1. ReMoSe₄ (P6̄m2, hexagonal): rSCAN (remark: doubtful: it includes the strain energy of another functional's geometry) formation enthalpy -0.43 eV atom⁻¹
2. Bi₂Te (P4/nmm, tetragonal): PBE+D3(BJ) formation enthalpy 0.05 eV atom⁻¹
3. CdSc₄As₄S (R3m, rhombohedral): DFT (PBE) formation enthalpy -0.85 eV atom⁻¹
4. Mn3Co4Ge4 (Immm): DFT (PBE) formation enthalpy -0.09 eV atom⁻¹
5. PbCdS2 (R-3m): TPSS formation enthalpy -0.55 eV atom⁻¹
6. InBe4Au3 (R3): MACE-MPA-0 (machine-learned potential) formation enthalpy 0.02 eV atom⁻¹
7. TaNb3N4 (C2/m): DFT (PBE) formation enthalpy -1.06 eV atom⁻¹
8. W₂TiB₆ (R3̄m, rhombohedral): r2SCAN meta-GGA (remark: doubtful: it includes the strain energy of another functional's geometry) formation enthalpy -0.45 eV atom⁻¹
9. ScCuF₄ (R3̄m, rhombohedral): DFT (PBEsol) formation enthalpy -2.78 eV atom⁻¹
10. Pt₂PdRuGe₄ (Pm, monoclinic): DFT (PBEsol) formation enthalpy -0.48 eV atom⁻¹
11. CaSi (Fm-3m): MACE-MPA-0 (machine-learned potential) formation enthalpy 0.19 eV atom⁻¹; vs experimental value: CaSi (Cmcm): formation enthalpy = -99.21 kJ/mol (powder, 298 K, Knudsen effusion mass spectrometry and microbalance)
12. NiRu (Pm3̄m, cubic): DFT-LDA formation enthalpy 0.30 eV atom⁻¹